- cubic Al8As7Sb (No. 216), aluminum-site cobalt: r2SCAN, against HSE06's band edges acceptor transition level relative to the valence band maximum 0.70 eV, depth of the defect's deepest level from the nearer band edge 0.70 eV
- delafossite CuFeO2: r2SCAN+U+rVV10, by a search for non-collinear orders net magnetic moment (non-collinear calculation) 0.00 μB per formula unit
- cubic O4SiTi (No. 216), oxygen-site nitrogen: r2SCAN, against HSE06's band edges donor CTL below the CB minimum 4.45 eV, energy depth of the deepest N-related level 2.90 eV, acceptor transition level relative to the valence band maximum 2.96 eV
- tetragonal GePrSc (No. 139): r²SCAN bulk elastic modulus 69 GPa
- Zr6FeGa2 (P-62m): r²SCAN atomic volume 19.9 Å³/atom
- In3Se2S2 (C2/m): r2SCAN+rVV10 modulus of rigidity 15 GPa, elastic modulus 41 GPa
- Zn8Ga15Ge8SbN32 (I-4): r2SCANh magnetic moment 0.00 Bohr magnetons per atom
- C14 Mn2Nb, (10-10) facet: RPBE Ead of H using RPBE -0.86 eV, Ead of Cl using RPBE -2.21 eV, RPBE adsorption energy difference E_ads(H) − E_ads(Cl) 1.35 eV
- cubic Ag2O (Pn-3m): r2SCAN+rVV10 atomic volume 17.6 Å³/atom; vs measured: volume 17.98 Å³/atom (diffraction)
- RuTe7Se32 (P1), (001) surface: r2SCAN+rVV10 surface energy γ 0.23 J m⁻²
- cubic MnO48Pb16Ti15 (No. 225): r2SCANh (remark: the magnetic order is undecided) maximum magnetic moment on an individual atom 2.54 Bohr magnetons, magnetization 0.04 T
- tetragonal C5Hf4Nb (No. 139): r²SCAN atomic volume 12.2 Å³/atom
- Ba3MgTa2O9 (P-3m1): a hybrid's calculation of manganese's light (HSE06 ΔSCF on r2SCAN+U's structure, scaled to measurement) Eem(Mn²⁺) 1.81 eV
- tetragonal BeCu2S4Si (No. 82): HSE06 calculated energy gap 3.06 eV
- InSiTe3 (P-31m): r²SCAN optical dielectric constant calculated with r2SCAN 11.00
- tetragonal Hg5Te8Tl2 (No. 119): r2SCAN+rVV10 calculated energy gap 0.00 eV
- monoclinic CuGa5Se8 (No. 5): r2SCAN+rVV10 bulk elastic modulus 49 GPa
- monoclinic BaGe4O9 (No. 5): HSE06 heat of formation -1.96 eV/atom
- tetragonal CdP2: r²SCAN calculated density 4.14 g/cc, energy above the lowest-energy combination of other phases -46 meV/atom, E_coh 2.83 eV/atom; vs measured: CdP2 (tetragonal): density 4.19 g/cm³
- tetragonal GeLaMgSi (No. 141): r²SCAN heat of formation -0.69 eV/atom
- orthorhombic Cd2MgNi2Tb2 (No. 65): r²SCAN (remark: 4f moments left out) magnetic moment 0.00 Bohr magnetons per atom
- PbFCl-type ClLaO: HSE06 calculated smallest valence-to-conduction band separation at the same k-point 5.76 eV, calculated band-gap energy (incl. SOC) 5.70 eV, calculated density 5.38 g/cc, energy above the lowest-energy combination of other phases -191 meV/atom; vs measured: density 5.41 g/cm³
- orthorhombic AuLa2Si3 (No. 69), neutral gold-site vacancy, gold chemical potential at its upper limit: r²SCAN formation enthalpy 1.78 eV
- tetragonal GeNi8 (No. 139): r²SCAN mean formation energy of a set of vacancies 1.21 eV
- Ruddlesden-Popper Sr2TiO4 (I4/mmm): HSE06 Nv*K* (electrons, HSE06) 4.9, me* (HSE06, lightest direction) 0.42 m_0, min[E_CB2(k) − E_CB1(k)] for k near the CBM (HSE06) 0.84 eV, assured Nv*K* for electrons (HSE06) 3.4, assured electron density-of-states effective mass (HSE06) 1.38 m_0, minimum vertical separation between the two lowest conduction bands near the CBM (HSE06, up to 5 eV) 0.84 eV
- monoclinic Hg2O5Te (No. 15): r²SCAN magnetic moment 0.00 Bohr magnetons per atom
- Zr5In2C3 (R-3m): r²SCAN magnetic moment 0.00 Bohr magnetons per atom
- Ge2SiS6 (Ibam), (011) surface: r2SCAN+rVV10 χ (semilocal DFT) 4.49 eV, E_vac − E_VBM (semilocal DFT) 6.50 eV
- orthorhombic CaCd24Mg7Te32 (No. 42), (110) facet: r²SCAN surface energy γ 0.71 J m⁻²
- K2SiTe5 (I4/mcm): r²SCAN calculated energy gap 0.88 eV
- triclinic AgBi11In20Se48 (No. 1): r2SCAN+rVV10 magnetic moment 0.00 Bohr magnetons per atom
- rhombohedral B4BiO12Sc3 (No. 155), (01-12) facet: r²SCAN surface energy γ 1.10 J m⁻²